PrFeSb3 (Pbcm): theory against experiment

### Volume
| source | value | notes |
|---|---|---|
| r2SCAN | 25.18 Å³/atom | calculated |
| measured | 23.92 Å³/atom | 298 K, diffraction |